{"formula": "rhombohedral Ba4ZrW2O12", "sg": "R-3m", "xc": "r²SCAN", "volume [Å³ per atom]": 15}
{"formula": "monoclinic SrBi4S7", "sg": "Cm", "xc": "r²SCAN+rVV10", "volume [Å³ per atom]": 26}
{"formula": "BaB2S", "sg": "P4/mmm", "xc": "r²SCAN", "volume [Å³ per atom]": 19}
{"formula": "monoclinic ZrW3Re4N12", "sg": "C2/m", "xc": "GGA-PBEsol", "volume [Å³ per atom]": 11}
{"formula": "h-BN-type zinc monoxide", "measured": "ZnO (P63mc): volume 11.90 Å³/atom (293 K, diffraction)", "xc": "r²SCAN", "volume [Å³ per atom]": 11}
{"formula": "hexagonal NaGeP", "sg": "P6_3mc", "xc": "r²SCAN+rVV10", "volume [Å³ per atom]": 21}
{"formula": "Ag11V12O36", "sg": "C2", "xc": "r²SCAN", "volume [Å³ per atom]": 15}
{"formula": "In3As5O12", "sg": "I-43m", "xc": "r²SCAN", "volume [Å³ per atom]": 14}